Stillinger-Weber (force field) gives CdZnS<sub>2</sub> in P3m1 (-2.4% uniaxial strain along [0001]) a strain energy of 4.751 meV atom⁻¹ and a stress along the uniaxial loading direction (positive for tension) of -2.900 GPa. SevenNet-l3i5 (machine-learned potential) gives NbWCN in Pmm2 an average volume per atom of 10.9 A^3/atom. EAM (force field) gives PtPdAu<sub>2</sub> in P2/m (+1.5% uniaxial strain along [001]) a strain energy of 0.960 meV atom⁻¹ and a stress along the uniaxial loading direction (positive for tension) of 1.278 GPa. DFT-PBE predicts that NaF in Fm-3m (on the lattice of AgF) has a calculated lowest direct bandgap of 5.228 eV. In experiments on unstrained NaF (NaCl structure, Fm-3m), the band gap is 11.6 eV. DFT-PBE gives Sn2Ge3Si3 in Cm (-0.8% uniaxial strain along [001]) an average volume per atom of 25.2 A^3/atom. r2SCAN+rVV10 gives TiSTe in P-3m1 (on the lattice of MoSTe) a calculated bandgap of 0.00 eV. DFT-PBEsol gives a sheet of molybdenum ditelluride (+4% biaxial strain in its plane) a strain energy of 35.49 meV atom⁻¹ and a mean in-plane stress (σ<sub>xx</sub> + σ<sub>yy</sub>)/2 (negative in compression) of 3.800 N/m. PET-OMat-S (machine-learned potential) gives CoAuIn2 in Cmmm (+1% biaxial strain in the (100) plane) a strain energy of 1.325 meV atom⁻¹ and an avg. in-plane stress (+ = tension) of 1.008 GPa. DFT-PBEsol gives wurtzite CdSe in P63mc an average volume per atom of 28.3 A^3/atom. In the lab, it shows a volume of 28.05 Å³/atom (diffraction). DFT-HSE06 predicts that a sheet of GeSSe (-2.4% uniaxial strain in its plane, at right angles to a shortest lattice vector) (remark: doubtful) has a valence band maximum below the vacuum level of 5.93 eV. DFT-PBE gives In<sub>5</sub>GaSbPAs<sub>4</sub> in Pm an average volume per atom of 29.2 A^3/atom. DFT-r2SCAN gives TiMo3N4 in P-6m2 (+1% biaxial strain in the (11-20) plane) a lattice parameter a of 2.865 Å, a lattice parameter c of 11.44 Å, a D<sub>calc</sub> of 8.065 g cm⁻³, a mean NN distance of 2.149 Å, a distance from nitrogen to the closest atom in its first coordination shell of 2.127 Å and a longest N–neighbour distance in the first coordination sphere of 2.270 Å.